LaMn7O12 (C2/m): theory against experiment

Net moment
- calculated, r2SCAN+U: 1.4 μB/atom
- calculated, r2SCAN meta-GGA: 1.4 μB/atom
- calculated, PBE+U: 1.4 μB/atom
- measured: 0.2 μB/atom (a remanent moment, at a low temperature, by magnetisation measurements, on a polycrystal)